| compound | symmetry | system | expt. | functional | remark | result |
|---|---|---|---|---|---|---|
| Sr2Ru4Ge2AsP | Amm2 | +2% biaxial strain in the (100) plane, other dimensions held | - | r2SCAN meta-GGA | doubtful | density of states N(E) averaged over approximately EF ± 0.2 eV 0.432 states/eV per atom |
| BFO (BiFeO3) | R-3c, #167 | - | BiFeO3 (R3c): volume 12.48 Å³/atom (diffraction) | BEEF-vdW | - | V/N 12.1 Å³ per atom |
| TiTa3 | Cmcm, #63 | - | - | DFT-LDA | - | density of states N(E) averaged over approximately EF ± 0.2 eV 1.653 states/eV per atom |
| Lu2CuAl3 | Cm, #8 | - | - | HSE06 hybrid DFT | - | calculated bandgap energy 0.00 eV |